{"formula": "YGaSi2O7", "sg": "C2, No. 5", "xc": "r²SCAN", "mean atomic volume [A^3/atom]": 11.4}
{"formula": "Ca4Sn2SeO7", "sg": "Pm, No. 6", "xc": "r²SCAN", "remark": "doubtful", "orientationally averaged effective hole mass (harmonic average) [m_e]": 0.463}
{"formula": "HgBe4Se4Te", "sg": "Imm2, No. 44", "xc": "GGA-PBEsol", "orientationally averaged effective hole mass (harmonic average) [m_e]": 0.351, "modulus of rigidity (Hill average) [GPa]": 37.83, "E_Hill [GPa]": 95.85, "Poisson's ratio (Voigt–Reuss–Hill average)": 0.267, "aggregate compressional wave velocity V_P [km/s]": 4.584}
{"formula": "Li2ZnGeTe4", "sg": "I-42m, No. 121", "xc": "MACE-MPA-0 (machine-learned potential)", "mean atomic volume [A^3/atom]": 30.4}
{"formula": "Se2S", "sg": "C2", "case": "+0.5% biaxial strain in the (010) plane", "xc": "r2SCAN+D3(BJ)", "remark": "doubtful: it relaxed to a cell whose proportions differ from the given one's by over 8%", "mean atomic volume [A^3/atom]": 26.4}
{"formula": "NaLiTeO4", "sg": "I-4, No. 82", "case": "+2.4% strain along [110], no Poisson relaxation", "xc": "r²SCAN", "calculated energy band gap [eV]": 3.47}
{"formula": "Be3CdZn3Te7", "sg": "R3m, No. 160", "xc": "HSE", "calculated energy band gap [eV]": 2.27}
{"formula": "Pt2Cu3Ag3", "sg": "Fmmm, No. 69", "xc": "HSE", "remark": "doubtful: the cell and its end members may not have kept one structure", "mixing enthalpy with respect to Pm-3m PtCu3 and Pm-3m PtAg3 [meV/atom]": 61.75}
{"formula": "RbKNa2SeS", "sg": "Imm2, No. 44", "xc": "r²SCAN", "remark": "without LO-TO splitting", "highest optical phonon frequency at Γ [cm^-1]": 229}
{"formula": "HfWGe2Si2", "sg": "P4mm, No. 99", "case": "fixed NbWGe2Si2 cell", "xc": "rev-vdW-DF2", "electronic DOS in a window of about ±0.2 eV centered on the Fermi energy [states/eV per atom]": 0.296}
{"formula": "scheelite-type CaMoO4", "measured": "a = 5.23, c = 11.44 Å, density = 4.34 g/cm³ (powellite, average specific gravity of natural samples)", "xc": "HSE", "cell length a [Å]": 5.240, "unit-cell edge length c [Å]": 11.46, "ρ [g/cm³]": 4.222, "mean nearest-neighbour distance [Å]": 1.879, "shortest O–X distance (X in the first shell) [Å]": 1.762, "longest O bond length in the first coordination shell [Å]": 1.762}
{"formula": "CdMg4S4Se", "sg": "I-4m2, No. 119", "xc": "r2SCAN+D4", "remark": "without LO-TO splitting", "highest optical phonon frequency at Γ [cm^-1]": 405}
{"formula": "Y2Sc2AlN5", "sg": "Immm", "xc": "HSE", "mean atomic volume [A^3/atom]": 12.2}
{"formula": "CuO", "sg": "P3m1, No. 156", "measured": "CuO (C2/c): volume = 10.13 Å³/atom (diffraction)", "xc": "HSE", "mean atomic volume [A^3/atom]": 11.2}
{"formula": "PtAg", "sg": "Pm-3m", "xc": "GGA-PBEsol", "electronic DOS in a window of about ±0.2 eV centered on the Fermi energy [states/eV per atom]": 1.199, "average band velocity magnitude at E_F [10⁵ m/s]": 3.204}
{"formula": "Rb2BeO2", "sg": "I4/mmm", "xc": "MACE-MPA-0 (machine-learned potential)", "mean atomic volume [A^3/atom]": 22.0}
{"formula": "ZrAuCu4", "sg": "F-43m, No. 216", "case": "biaxially strained by +1.6% in the (111) plane, cell otherwise fixed", "xc": "EAM (force field)", "strain energy E_s [meV/atom]": 6.768, "mean in-plane stress σ_∥ (positive = tensile) [GPa]": 4.689}
{"formula": "Al5P2AsSb2", "sg": "R3m, No. 160", "case": "biaxially strained by -3% in the (0001) plane, cell otherwise fixed", "xc": "r²SCAN", "remark": "without LO-TO splitting", "highest optical phonon frequency at Γ [cm^-1]": 470}
{"formula": "Ti2NbAlC2", "sg": "P6_3mc, No. 186", "xc": "PET-OMat-S (machine-learned potential)", "ΔH_f [eV/atom]": -0.74}
{"formula": "AgVGe", "sg": "P4/nmm, No. 129", "xc": "GGA-PBEsol", "remark": "without LO-TO splitting", "highest optical phonon frequency at Γ [cm^-1]": 271}
{"formula": "MgHgSiGeAs4", "sg": "I-4, No. 82", "xc": "GGA-PBEsol", "remark": "doubtful: the gap is so narrow that the bands may be inverted", "orientationally averaged effective hole mass (harmonic average) [m_e]": 0.072}
{"formula": "Mg5SSe4", "sg": "Immm, No. 71", "case": "P = 2 GPa", "xc": "r²SCAN", "cell length a [Å]": 3.790, "cell length b [Å]": 5.364, "unit-cell edge length c [Å]": 18.96, "ρ [g/cm³]": 4.044, "mean nearest-neighbour distance [Å]": 2.657, "shortest S–X distance (X in the first shell) [Å]": 2.608}
{"formula": "PtAs2", "sg": "Pa-3", "measured": "band gap = 0.8 eV (polycrystal, thermal gap, approximate, sintered sample, from 700-1000 K data, resistivity vs temperature)", "xc": "HSE", "calculated energy band gap [eV]": 0.68}
{"formula": "LiRhS2", "sg": "P-3m1, No. 164", "xc": "r2SCAN+D3(BJ)-ATM", "ΔH_f [eV/atom]": -1.05}
{"formula": "AgAlSe2", "sg": "P3m1, No. 156", "case": "under uniaxial strain of -0.75% in the [1-100] direction", "xc": "CHGNet 0.3.0 (machine-learned potential)", "remark": "without LO-TO splitting", "highest optical phonon frequency at Γ [cm^-1]": 277}
{"formula": "FePt2Ni", "sg": "P4/mmm", "case": "-0.5% biaxial strain in the (001) plane", "xc": "DFT-LDA", "mean atomic volume [A^3/atom]": 12.8}
{"formula": "MoNAs", "sg": "Cmc2_1, No. 36", "xc": "vdW-DF3-opt2", "electronic DOS in a window of about ±0.2 eV centered on the Fermi energy [states/eV per atom]": 0.288}
{"formula": "WPt5", "sg": "P-62m, No. 189", "xc": "CHGNet 0.3.0 (machine-learned potential)", "mean atomic volume [A^3/atom]": 15.6}
{"formula": "Rb2WOCl5", "sg": "I4mm", "xc": "r2SCAN+D3(BJ)", "electronic DOS in a window of about ±0.2 eV centered on the Fermi energy [states/eV per atom]": 0.425}
{"formula": "CsKS", "sg": "P4/nmm, No. 129", "xc": "DFT-LDA", "orientationally averaged effective hole mass (harmonic average) [m_e]": 1.725}
{"formula": "Cu3TaS3Te", "sg": "R3m, No. 160", "case": "shear strain of +2.25% between the [0001] and [1-100] directions", "xc": "HSE", "lowest zone-center optical phonon frequency (negative if imaginary) [cm^-1]": 74.93}
{"formula": "AgZr4InC2", "sg": "P-6m2, No. 187", "xc": "OFR2", "ΔH_f [eV/atom]": -0.68}